Computed values

With r2SCAN+SOC, we obtain for SrCuSi (strontium copper silicide) [#194] a V/N of 23 Å^3/atom.
Calculations on GaO [Imm2] (+1% uniaxial strain along [010]) with MACE-MPA-0 (machine-learned potential) yield a V/N of 16 Å^3/atom.
Calculations on InN [F-43m] with PET-OMAD-S (machine-learned potential) yield a V/N of 16 Å^3/atom. Measurements on InN (P63mc) find a volume of 15.39 Å³/atom (diffraction).
With HISS, we obtain for Ti3AuN (titanium gold nitride) [#221] (ε_biax = +1% in the (001) plane) a V/N of 14 Å^3/atom.
Calculations on intermetallic Sr2PdCu [#160] with HSE06 yield a V/N of 33 Å^3/atom.
With r2SCAN, we obtain for La2CuPtAu2Ge4 [#21] a V/N of 20 Å^3/atom.
With LDA, we obtain for AgCuCdSnS4 [#82] a V/N of 22 Å^3/atom.
With PBEsol, we obtain for B2Al4N5As [#156] a V/N of 10 Å^3/atom.
Calculations on Cu2ZnGeTe4 [#121] (-0.75% uniaxial strain parallel to [100]) with HSE06 yield a V/N of 27 Å^3/atom.
With PET-MAD-S 1.6 (machine-learned potential), we obtain for W2TiSi2C5 [R3m] (+2% uniaxial strain along [0001]) a V/N of 12 Å^3/atom.
With PBEsol, we obtain for tetragonal strontium hafnium oxide [#140] a V/N of 14 Å^3/atom.
With PBEsol, we obtain for intermetallic Pd5Al7 [#107] a V/N of 16 Å^3/atom.
Calculations on intermetallic BaAg2Sn2 [#139] (ε_biax = +1.5% in the (100) plane) with optB88-vdW yield a V/N of 29 Å^3/atom. As measured, unstrained BaAg2Sn2 (I4/mmm) has a volume of 26.26 Å³/atom (diffraction).
With LDA, we obtain for Sr3CaAu2Sb2 (strontium calcium gold antimonide) [#115] a V/N of 27 Å^3/atom.
With LDA, we obtain for NaKPdC2 (sodium potassium palladium carbide) [#156] a V/N of 20 Å^3/atom.
With PBEsol, we obtain for In2Al5Sb4As3 [#160] (external pressure of 1 GPa) a V/N of 27 Å^3/atom.
With WC, we obtain for chalcopyrite copper indium disulfide (ε_biax = -2% in the (100) plane) a V/N of 21 Å^3/atom. In experiments on unstrained CuInS2 (I-42d), the volume is 21.20 Å³/atom (diffraction).
With r2SCAN+D3(BJ), we obtain for NbSnS2Se2 [P-3m1] (+1.2% biaxial strain in the (0001) plane) a V/N of 23 Å^3/atom.
Calculations on Y3GaO6 [Cmc21] (at 12 GPa) with SevenNet-l3i5 (machine-learned potential) yield a V/N of 13 Å^3/atom.
Calculations on intermetallic LaY2Cd [#123] with r2SCAN yield a V/N of 31 Å^3/atom.
With HSE03, we obtain for WMoGe4 [C2/m] a V/N of 15 Å^3/atom.
Calculations on Ga2NSb [Pmc21] (-2.4% uniaxial strain along [100]) with PBEsol yield a V/N of 18 Å^3/atom.
With SCAN, we obtain for C15 NbCo2 [Fd-3m] a V/N of 12 Å^3/atom. Experimentally, NbCo2 (Fd-3m) has a volume of 12.95 Å³/atom (diffraction).
With BEEF-vdW, we obtain for intermetallic NbGa [#63] a V/N of 17 Å^3/atom.
With PBEsol, we obtain for intermetallic LaIrGa3 [#107] a V/N of 19 Å^3/atom.
With HSE06, we obtain for CsSiO6I [#149] a V/N of 16 Å^3/atom.
With r2SCAN+D3(BJ), we obtain for H2SeCl [#1] a V/N of 20 Å^3/atom.
Calculations on SnSiO4 [#13] with r2SCAN yield a V/N of 10 Å^3/atom.
Calculations on intermetallic Y6Co4NiPd [#139] (+2.4% uniaxial strain parallel to [100]) with PBEsol yield a V/N of 19 Å^3/atom.
Calculations on Cu2CdGeSeTe3 [#8] (ε_biax = -0.75% in the (001) plane) with MACE-MPA-0 (machine-learned potential) yield a V/N of 28 Å^3/atom.
Calculations on AlPSiS [#156] with r2SCAN+D3(BJ) yield a V/N of 21 Å^3/atom.
With HSE06+D3(BJ), we obtain for NbTe2IBr [#2] a V/N of 28 Å^3/atom.